We ran DFT-r2SCAN on Na3AlB4O9 (P21/m) and found that its cell volume per atom is 10.5 Å3/atom. When Cs3Ce3YS8 (R-3m) is calculated with r2SCAN+rVV10, the cell volume per atom is 32.0 Å3/atom. When Cu15Nb2V3S20 (P-42m) is calculated with DFT-r2SCAN, the cell volume per atom is 19.9 Å3/atom. We ran DFT-r2SCAN on Nd3Pd6Sb5 (Pmmn) and found that its cell volume per atom is 21.8 Å3/atom. We ran r2SCAN+rVV10 on Ba5YSe6 (C2/m) and found that its cell volume per atom is 33.3 Å3/atom. We ran DFT-r2SCAN on MnPd12Au3 (P4/mmm) and found that its cell volume per atom is 15.4 Å3/atom. We ran DFT-r2SCAN on Sr2Ir(OH)8 (P21/c) and found that its cell volume per atom is 9.5 Å3/atom. Measurements on it find a volume of 9.55 Å³/atom (296 K, diffraction). We ran r2SCAN+rVV10 on NaLaZnTe3 (Cmcm) and found that its cell volume per atom is 32.2 Å3/atom. We ran r2SCAN+rVV10 on RhPaTe2 (P21/m) and found that its cell volume per atom is 29.0 Å3/atom. When DyMnGa (P-62m) is calculated with DFT-r2SCAN, the cell volume per atom is 20.4 Å3/atom. When Co3Mn3Ti2O16 (Cm) is calculated with r2SCAN+U, the cell volume per atom is 10.2 Å3/atom. We ran DFT-r2SCAN on Cu6Zn8Ge (R-3) and found that its cell volume per atom is 14.2 Å3/atom. When K2NaCdF6 (P21/c) is calculated with DFT-r2SCAN, the cell volume per atom is 15.7 Å3/atom. We ran DFT-r2SCAN on Ag2CuP4O12 (C2/c) and found that its cell volume per atom is 12.8 Å3/atom. We ran r2SCAN+rVV10 on Na2USn2S6 (C2/m) and found that its cell volume per atom is 24.7 Å3/atom. We ran r2SCAN+rVV10 on CsBiSnBr6 (P312) and found that its cell volume per atom is 41.5 Å3/atom. When Sr15Ca (P4/mmm) is calculated with DFT-r2SCAN, the cell volume per atom is 56.2 Å3/atom. We ran DFT-r2SCAN on La2CoRh (Amm2) and found that its cell volume per atom is 24.1 Å3/atom. When IrAg2Zn5 (I4/mmm) is calculated with DFT-r2SCAN, the cell volume per atom is 14.6 Å3/atom. We ran DFT-r2SCAN on Ca2ZnIn2 (Amm2) and found that its cell volume per atom is 25.8 Å3/atom. When RaAl2Br8 (P2/c) is calculated with r2SCAN+rVV10, the cell volume per atom is 35.8 Å3/atom. We ran DFT-r2SCAN on Pd6Zn2P (P-62m) and found that its cell volume per atom is 14.5 Å3/atom. We ran DFT-r2SCAN on Mg2Ir5GaB2 (P4/mbm) and found that its cell volume per atom is 12.9 Å3/atom. When BiMgS2Br (C2/m) is calculated with DFT-r2SCAN, the cell volume per atom is 24.1 Å3/atom. We ran r2SCAN+rVV10 on Cs3RuCl6 (C2/m) and found that its cell volume per atom is 33.1 Å3/atom. We ran DFT-r2SCAN on SrPdSnGe2 (I4mm) and found that its cell volume per atom is 22.7 Å3/atom. We ran DFT-r2SCAN on Sr3MgIn12 (P4/mmm) and found that its cell volume per atom is 27.6 Å3/atom. When YRuGa2 (P21/m) is calculated with DFT-r2SCAN, the cell volume per atom is 18.0 Å3/atom. When AgPd(CO3)2 (P-1) is calculated with DFT-r2SCAN, the cell volume per atom is 11.2 Å3/atom. We ran DFT-r2SCAN on Zr10Ge7 (P-31m) and found that its cell volume per atom is 19.6 Å3/atom. We ran DFT-r2SCAN on MnIrZnGa (F-43m) and found that its cell volume per atom is 13.8 Å3/atom. We ran DFT-r2SCAN on MgNi4Zn8 (I4/mmm) and found that its cell volume per atom is 13.4 Å3/atom.